MACE-MPA-0 (machine-learned potential) gives Y₂OsAgC (P4/mmm) an average volume per atom of 19.5 Å³ per atom.
DFT-PBEsol predicts that Heusler-type Mn₃Si (-1.2% uniaxial strain along [001]) (remark: doubtful) has an average volume per atom of 10.7 Å³ per atom. In the lab, unstrained Mn3Si (Fm-3m) shows a volume of 11.67 Å³/atom (diffraction).
DFT-r2SCAN predicts that Ga₂Al₂N₃P (Pmm2) has an average volume per atom of 12.8 Å³ per atom.
SOGGA11 gives 9R-BaRuO₃ (+1.6% uniaxial strain along [0001]) an average volume per atom of 14.5 Å³ per atom. When unstrained BaRuO3 (R-3m) is measured, the volume is 13.78 Å³/atom (diffraction).
OFR2 gives CdZn3S4 (R3m) (at 1.5 GPa) an average volume per atom of 20.2 Å³ per atom.
SevenNet-0+D3(BJ) (machine-learned potential) predicts that ScAlO3 perovskite (Pnma) has an average volume per atom of 9.3 Å³ per atom. Experiment gives ScAlO3 (Pnma) a volume of 9.30 Å³/atom (diffraction).
BEEF-vdW predicts that Li₂SnGeS₄ (Cm) has an average volume per atom of 22.1 Å³ per atom.
r²SCAN+rVV10 gives V₂Mn (I4/mmm) (-1% biaxial strain in the (110) plane) an average volume per atom of 11.9 Å³ per atom.
DFT-PBEsol gives NbWHfC₃ (P3m1) an average volume per atom of 13.9 Å³ per atom.
MACE-MPA-0 (machine-learned potential) predicts that δ-Pd₂Al₃ (P-3m1) has an average volume per atom of 16.2 Å³ per atom.
EAM (force field) gives Ta₆NiPt₃ (Amm2) (+0.75% biaxial strain in the (100) plane) an average volume per atom of 16.9 Å³ per atom.
DFT-r2SCAN predicts that TiV₃O₆ (R3) has an average volume per atom of 10.2 Å³ per atom.
AM05+U predicts that LuBiV₂O₈ (I-4) has an average volume per atom of 12.1 Å³ per atom.
DFT-PBEsol predicts that RbNaS (P-6m2) has an average volume per atom of 29.1 Å³ per atom. In the lab, RbNaS (P4/nmm) shows a volume of 27.78 Å³/atom (diffraction).
r²SCAN+SOC gives MgCdCu (P4/nmm) an average volume per atom of 17.3 Å³ per atom.
rMS-RPBEl predicts that K₂SnH₆ (P-3m1) has an average volume per atom of 16.4 Å³ per atom.
MACE-MPA-0 (machine-learned potential) predicts that Ge₂Sc (Fmmm) (remark: doubtful: it relaxed to a cell whose proportions differ from the given one's by over 8%) has an average volume per atom of 19.2 Å³ per atom.
AM05 gives BaMgAl (I4/mmm) an average volume per atom of 31.1 Å³ per atom.
CHGNet 0.3.0 (machine-learned potential) gives Na2Rh (Fm-3m) (at 2 GPa) an average volume per atom of 23.9 Å³ per atom.
DFT-HSE06 predicts that CdRhNiTl (F-43m) has an average volume per atom of 16.2 Å³ per atom.
DFT-PBEsol predicts that InTi2Mo (P4/mmm) has an average volume per atom of 16.9 Å³ per atom.
HISS gives CaCd₂ZnSe₄ (R3m) an average volume per atom of 28.5 Å³ per atom.
DFT-PBEsol predicts that full-Heusler TaFe₂Al (at 16 GPa) has an average volume per atom of 11.8 Å³ per atom.
SCAN+rVV10 predicts that RbKAu₂SeS (Amm2) has an average volume per atom of 29.3 Å³ per atom.
DFT-r2SCAN predicts that Nb₂Au (P-1) has an average volume per atom of 17.8 Å³ per atom.
PET-MAD-S 1.6 (machine-learned potential) gives NaTaF₆ (Fm-3m) an average volume per atom of 18.1 Å³ per atom.
DFT-r2SCAN gives Ga₄Al₂SbAs₅ (C2) an average volume per atom of 19.5 Å³ per atom.
r²SCAN+D3(BJ) predicts that Ta₂CSeTe (Cm) has an average volume per atom of 18.2 Å³ per atom.
DFT-PBEsol gives B₆Ge (R-3m) an average volume per atom of 9.4 Å³ per atom.
HSEsol gives NaNO₂ (Amm2) an average volume per atom of 12.8 Å³ per atom. Experiment gives NaNO2 (Imm2) a volume of 13.92 Å³/atom (diffraction).
DFT-r2SCAN predicts that Zn4SeTe3 (R3m) has an average volume per atom of 27.1 Å³ per atom.
HISS predicts that In₃VO₄ (Imm2) has an average volume per atom of 18.8 Å³ per atom.